First-principles data

Calculations on cubic Be4B6O12Se (I-43m, No. 217) with r2SCAN yield a volume of 8 Å³ per atom. With r2SCAN+rVV10, we obtain for monoclinic BiTlCl4 (C2/c, No. 15) a volume of 32 Å³ per atom. Calculations on YPd5Ga2 (Immm) with r2SCAN yield a volume of 17 Å³ per atom. Calculations on monoclinic Sn4Ga (C2/m, No. 12) with r2SCAN yield a volume of 26 Å³ per atom. Calculations on NdRuSi (P4/nmm) with r2SCAN yield a volume of 21 Å³ per atom. In the lab, NdRuSi (P4/nmm) shows a volume of 19.98 Å³/atom (diffraction). With r2SCAN, we obtain for orthorhombic Au2GeBi (Pmmn, No. 59) a volume of 23 Å³ per atom. Calculations on Rb2NiPdCl6 (Fm-3m) with r2SCAN+U yield a volume of 24 Å³ per atom. Calculations on tetragonal In3Te (I4/mmm, No. 139) with r2SCAN+rVV10 yield a volume of 29 Å³ per atom. With r2SCAN, we obtain for BaCu3Si (P4/nmm) a volume of 19 Å³ per atom. Calculations on tetragonal InMoZr2 (P4/mmm, No. 123) with r2SCAN yield a volume of 20 Å³ per atom. With r2SCAN+rVV10, we obtain for Nb3SiTe6 (Pnma) a volume of 26 Å³ per atom. Experiment gives Nb3SiTe6 (Pnma) a volume of 25.47 Å³/atom (diffraction). With r2SCAN, we obtain for hexagonal Ti4GaN2S (P-6m2, No. 187) a volume of 13 Å³ per atom.